[r²SCAN] ilmenite-type MgTiO3: volume = 10.2 A^3/atom; vs expt.: volume 10.26 Å³/atom (diffraction)
[PBE] hexagonal La2O3 (P-3m1): volume = 16.7 A^3/atom; vs expt.: La2O3 (Ia-3): volume 18.62 Å³/atom (diffraction)
[SevenNet-0 (machine-learned potential)] Y2Hf2O7 (C2/m): volume = 16.5 A^3/atom
[PET-MAD-S 1.6 (machine-learned potential)] ScTaB2 (Pmn2_1): volume = 12.0 A^3/atom